| Formula | Space group | System | Theory | Calculated largest eigenvalue gap in the neighborhood of the Fermi level [eV] | Calculated electronic gap between occupied and empty levels [eV] | observed |
|---|---|---|---|---|---|---|
| Mo2S2SeTe | - | sheet | GGA-PBE | 1.274 | 1.274 | - |
| ordered Al0.75Ga0.25P | P-43m | - | WC | 1.583 | 1.583 | - |
| FeNbSb | F-43m | - | GGA-PBEsol | 0.525 | 0.525 | band gap = 0.41 eV (room-temperature FTIR reflectance) |
| Zn3Ga2O6 | R3m | - | LDA | 0.832 | 0.832 | - |